DFT results

MgPbS2 [No. 123]; MACE-MPA-0 (machine-learned potential); cell volume per atom: 23.3 Å³/atom
NaNO2 [Imm2], +1% biaxial strain in the (010) plane; r²SCAN; cell volume per atom: 13.0 Å³/atom [measured: unstrained NaNO2 (Imm2): volume 13.00 Å³/atom (30 K, diffraction)]
hcp Re [P63/mmc], at 6 GPa; EAM (force field); cell volume per atom: 14.5 Å³/atom [measured: Re (P63/mmc) at ambient pressure: volume 14.71 Å³/atom (diffraction)]
CsCl-type YZn; PET-OMat-S (machine-learned potential); cell volume per atom: 22.9 Å³/atom [measured: volume 22.56 Å³/atom (diffraction)]